compound, symmetry, system, functional, remark, result, experiment
AlAsO4, #4, -, HISS+SOC, -, calculated energy gap 7.55 eV, -
ZrTiV2Si2, P4mm, -, PBEsol, -, ΔH_f -0.75 eV per atom, -
SnTaSSe3, #156, "+4.5% shear, axes [11-20] and [1-100]", rVV10, -, lowest zone-center optical phonon frequency (negative if imaginary) 21.68 cm^-1, -
Sn2CdBaSe4, #12, -, HSE06, doubtful, m_e* 0.24 m0, -
Mo2WTaC4, #10, -, PET-OMat-S (machine-learned potential), without LO-TO splitting, top zone-centre optical mode 668 cm^-1, -
GaAlZn2Y, #22, -, r²SCAN, -, calculated energy gap 0.00 eV, -
Al6WMoTi4, #12, -, r²SCAN, -, "⟨d_NN⟩ (Mo site, 12-fold coordination) 2.794 angstrom", -
CsSbO2, #15, -, PET-OMAD-S (machine-learned potential), -, lowest zone-center optical phonon frequency (negative if imaginary) 38.01 cm^-1, -
Ti2WZrSi4, #6, -, HSE06, doubtful: it includes the strain energy of another functional's geometry, ΔH_f -0.63 eV per atom, -
Zn4CdSe5, #160, "-2.25% (0001) biaxial strain, out-of-plane dimension fixed", revM11, "doubtful: the k-mesh, or the interpolation on it, may be too coarse", calculated energy gap 7.82 eV, "Cd0.2Zn0.8Se (alloy, zincblende, F-43m): band gap 2.37 eV (film, 300 K, spectroscopic ellipsometry)"
CaIr2O6, P-31m, -, HSE06, doubtful, ΔH_f -1.19 eV per atom, -
InBa3O4F, #140, -, r²SCAN, -, average volume per atom 18.1 Å³ per atom, -
GaRb2H5, #107, -, r²SCAN, -, m_e* 0.79 m0, -
Mg4SiGeO8, #216, -, rigid-ion Morse (force field), -, longitudinal sound speed in the polycrystalline material 8.729 km/s; S-wave velocity of the polycrystalline material 4.816 km/s; θ_D^el 740.6 K, -
Y2Cu2In, Immm, on the lattice of Y2Ir2In, HISS, -, calculated energy gap 0.00 eV, -
ZnAl2HfN4, I-42m, -, HSE06, -, calculated energy gap 3.71 eV, -
W3SSe5, P3m1, -, r²SCAN+rVV10, -, elastic stiffness c33 41.96 GPa; elastic stiffness c44 9.96 GPa; Poisson's ratio (Hill) 0.238, -
chalcopyrite AlAgS2, #122, -1.2% biaxial strain parallel to (110), HSE06, -, calculated energy gap 3.21 eV, "unstrained AlAgS2 (I-42d): band gap 3.13 eV (single crystal, room-temperature gap)"
Zr3TaC, Pm-3m, on the lattice of Ti3TaC, TM, -, average DOS within approximately ±0.2 eV of the Fermi level 0.697 states/eV per atom, -
rock-salt AlN, -, -, PBEsol, -, average volume per atom 8.3 Å³ per atom, AlN (P63mc): volume 10.43 Å³/atom (diffraction)
Sc2InSe, R3m, -, r²SCAN, -, ρλ perpendicular to the c-axis 18.00 10⁻¹⁶ Ω m²; ρ_0 × λ (∥ c) 30.22 10⁻¹⁶ Ω m², -
B2NP, #115, 6 GPa, GFN1-xTB (tight binding), -, average volume per atom 8.7 Å³ per atom, -
Zn3HgMg2O6, #156, -, HSE06, -, calculated energy gap 1.22 eV, -
Sn3Si5GeC3, #8, -3% biaxial strain parallel to (001), PBEsol, -, average volume per atom 17.3 Å³ per atom, -
CoCu8, I4/mmm, -, MACE-MPA-0 (machine-learned potential), -, bulk elastic modulus 134 GPa, -
Sn3Ge8C, P3m1, -, GFN1-xTB (tight binding), -, lowest zone-center optical phonon frequency (negative if imaginary) -129.7 cm^-1, -
Cu2ScBaGe2, #164, cell parameters taken from BaYCu2Ge2, LDA, -, average DOS within approximately ±0.2 eV of the Fermi level 0.431 states/eV per atom, -
GeSi5, P3m1, at 1.5 GPa, PET-MAD-S 1.6 (machine-learned potential), -, "orientation-averaged phonon thermal conductivity at 300 K 72.16 W m-1 K-1; κ_L perpendicular to c at 300 K 82.49 W m-1 K-1; c-axis lattice thermal conductivity at 300 K 51.51 W m-1 K-1; mean phonon thermal conductivity κ_ph at 300 K, excluding phonon-isotope scattering 81.46 W m-1 K-1", -
chalcopyrite SnCdAs2, -, -, PET-OMat-S (machine-learned potential), -, lowest zone-center optical phonon frequency (negative if imaginary) 30.98 cm^-1, -
Cu, -, -, r²SCAN+D3(BJ)-ATM, -, average volume per atom 11.3 Å³ per atom, volume 11.83 Å³/atom (diffraction)
Zn4S3Te, #8, -, r²SCAN, -, static dielectric constant 9.3, -
RuTi3, #71, -, r²SCAN, -, average DOS within approximately ±0.2 eV of the Fermi level 1.006 states/eV per atom; average electron speed at the Fermi level 2.739 10⁵ m/s, -